1. ordered Mg0.25Cd0.75S (P-43m): a thermal average over PBEsol's bands (fitted to HSE06's) electron conductivity effective mass (HSE06) 0.217 mₑ
2. Ba4GeP4 (P-43n): HSE06 calculated smallest direct gap 1.68 eV, bandgap calculated with spin–orbit coupling (SOC) 1.65 eV
3. Nb3B3C (Cmcm), (101) surface: r²SCAN+rVV10 vacuum work function 4.14 eV
4. InO(OH) (Pmn2_1): AMSET without the carriers' screening of phonons (r²SCAN's bands fitted to HSE06's, with spin-orbit coupling) ratio of POP to total scattering rate for holes in the pristine crystal at T = 600 K 93 %, p-type power factor anisotropy at 600 K (AMSET, best-axis peak over worst-axis value at the same doping) 1.5, peak thermoelectric power factor (PF) for holes along the most favorable axis calculated with AMSET at 600 K 5.1 μW/(cm K²), AMSET electrical conductivity at 600 K for a hole concentration of 10¹⁹ cm⁻³ 1 S/cm, AMSET-calculated mobility at 600 K for a hole concentration of 10¹⁹ cm⁻³ 1 cm² V⁻¹ s⁻¹
5. CuPt-ordered GaAlAs2 (R3m): DD-RSH-CAM with spin-orbit coupling calculated DD-RSH-CAM direct–fundamental gap difference Eg,dir − Eg 0.00 eV
6. AgZn2BO4 (Pmn2_1): r2SCAN calculated smallest direct gap 1.92 eV
7. AcGaN(01-12) surface (R-3m): r²SCAN+rVV10 vacuum work function 2.54 eV
8. HgHS (P2_1/c): G0W0@r²SCAN electron energy at the onset of rapid impact ionization from G0W0 6 eV, hole energy at the onset of rapid impact ionization from G₀W₀ 8.0 eV, hot-electron lifetime 15 eV above the conduction band edge (G0W0) 0.64 fs, calculated G0W0 quasiparticle gap used in the ionisation rate calculation 2.63 eV
9. MgHgZn2S4 (I-42m): r2SCAN mean atomic volume 21.8 Å3/atom
10. Zr4Se (P2/c): r2SCAN mean atomic volume 23.6 Å3/atom
11. LiHg3 (P63/mmc), (20-21) surface: r2SCAN vacuum work function 3.97 eV
12. AgCd2AlSe4 (Pmn21), temperature: 300: Boltzmann equation in r²SCAN mean phonon thermal conductivity at 300 K calculated with the r2SCAN functional 1.52 W/(m K), minimum principal component of κph(300 K) from the BTE at the r²SCAN level 1.28 W/(m K), ratio of largest to smallest principal lattice thermal conductivity at 300 K from the phonon Boltzmann equation at the r²SCAN level 1.35, mean relative spectral width of the phonon modes at 300 K from Boltzmann transport theory at the r²SCAN level 3.34 %, off-diagonal share of the lattice thermal conductivity at 300 K from r2SCAN Boltzmann transport 7.09 %
13. ScReAl (Imma): r2SCAN hyperbolic bandwidth 0.00 eV, C* value in CIELAB colour space 1, L* value 77.9, CIELAB red–green component -1, b* component in CIE L*a*b* color space 1, minimum plasma frequency over polarization directions 4.24 eV
14. NdRu2B2(110) surface (Fddd): r2SCAN γ_surf 1.94 J/m2
15. β-HfMo2O8 (C2/c): HSE06, on the structure from r²SCANh ε∞ (HSE06) 4.16
16. BiAlSeCl4 (I-4): r²SCAN+rVV10 mean atomic volume 28.3 Å3/atom; vs lab value: volume 28.73 Å³/atom (diffraction)
17. GdO(NO3) (Aem2): HSE06 optical birefringence at a wavelength of 193 nm based on the HSE06 electronic structure 0.477, refractive index n at 193 nm from the HSE06 band structure 2.34
18. ScAlO3 perovskite(121) surface (Pnma): r2SCAN ionization energy 6.84 eV
19. BaRu2Ge2(111) surface (Fddd): r2SCAN γ_surf 1.08 J/m2
20. Ca3CdO4 (Pmmn): r²SCAN+rVV10 incompressibility 101 GPa
21. Fe2Ni3 (C2/m): r2SCAN shear modulus 74 GPa, elastic modulus 197 GPa
22. Sc3Se2S2 (C2/m): anisotropic Eliashberg theory in PBEsol superconducting transition temperature from anisotropic Eliashberg theory 0.0 K
23. LaYTe3 (Pnma): r2SCAN shear modulus 28 GPa, elastic modulus 72 GPa
24. PrRuAl4 (Pmma): r²SCAN, for the best-conducting or the mean polarisation (remark: above a zero of ε1 at 0.96 eV that is too damped to count) energy of the first plasmon for the polarisation of highest conductivity or averaged over polarisations 15.19 eV
25. spinel CdCr2O4 (Fd-3m): r2SCAN maximum on-site magnetic moment 2.45 μB, saturation magnetisation μ_0M_s 0.00 T, energy change from FM to the most stable non-FM ordering -2 meV per magnetic atom
26. Fe4Zn (R-3m): Meep, on r²SCAN wire-grid extinction ratio (ER) at λ = 365 nm 31.2 dB, wire-grid polarizer transmittance at 365 nm 66 %
27. CaCoC (P4_2/mmc): r2SCAN ΔHf 0.08 eV atom⁻¹
28. ordered Mg0.5Cd0.5S (P-4m2): HSE06 calculated smallest direct gap 3.15 eV, bandgap calculated with spin–orbit coupling (SOC) 3.12 eV, theoretical density 3.47 g/cm^3, decomposition energy (negative if stable) 13 meV per atom
29. MgZrO3 (R3c): Boltzmann equation in r²SCAN off-diagonal share of the lattice thermal conductivity at 300 K from r2SCAN Boltzmann transport 3.54 %, ratio of largest to smallest principal lattice thermal conductivity at 300 K from the phonon Boltzmann equation at the r²SCAN level 1.10, κ_lat along the lowest-conductivity axis (T = 300 K, r²SCAN) 10.26 W/(m K), mean relative spectral width of the phonon modes at 300 K from Boltzmann transport theory at the r²SCAN level 1.51 %, orientation-averaged phonon thermal conductivity at 300 K from r²SCAN Boltzmann transport calculations 10.59 W/(m K)
30. zinc-blende BePo (F-43m), temperature: 600, bands: hse06, carriers: holes, doping: 19: phonons at Γ and the response to a field (r²SCAN) zero-frequency dielectric constant ε(0) given to AMSET 9.7, ħω_po 57 meV
31. Li2CaSiS4 (I-42m), (101) surface: r2SCAN γ_surf 0.52 J/m2
32. Hf2TiN3 (I4/mmm): r2SCAN shear modulus 170 GPa, elastic modulus 422 GPa